ZnTe grown in a hydrogen ambient (10^−1 bar, 850 °C, anion share 1) with Na at a doping level of 10^16 cm⁻³ and given a post-growth anneal at 500 °C by VASP (PBEsol) → log₁₀(p/cm⁻³) 19.19, EA − EV 0.0447 eV, log10 of the number of compensating elementary charges per cm³ 14.29
Cs2ZnO2 (cesium zinc oxide) [I4/mmm] by r²SCAN → volume 26.9 A^3/atom
LaThN2 (lanthanum thorium nitride) [R-3m] by GGA-PBE → volume 18.0 A^3/atom
Ra2BaZrO5 (radium barium zirconium oxide) [P4mm] by r²SCAN → volume 18.9 A^3/atom
Ba2Rh5B4 (barium rhodium boride) [Fddd], (012) surface by r²SCAN → E_vac − EF 2.70 eV
ThCs2B6O12 [R-3] by HSE → calculated minimum direct band gap 7.18 eV
cubic LaH2 by r2SCAN+rVV10 → volume 15.0 A^3/atom [measured: volume = 15.17 Å³/atom (diffraction)]
Ba-Pt-Al compound BaPtAl [P4/nmm] by r2SCAN+rVV10 → volume 26.2 A^3/atom
NdNiPbSn [Cmcm] by r²SCAN → ρ 9.24 g cm⁻³, decomposition energy (negative if stable) 45 meV per atom, DOS(EF) 0.48 per eV per atom
CaSiF6 [R-3] by r²SCAN → ρ 2.80 g cm⁻³, decomposition energy (negative if stable) -65 meV per atom, cohesive energy 5.27 eV/atom [measured: CaSiF6 (phase not stated): density = 2.662 g/cm³ (290.7 K)]
YSF [P213] by r2SCAN+D4 → ΔEf -3.35 eV/atom
Rb2CaMgCl6 (rubidium calcium magnesium chloride) [P-3m1] by r2SCAN+rVV10 → ρ 2.62 g cm⁻³, decomposition energy (negative if stable) 41 meV per atom, cohesive energy 3.78 eV/atom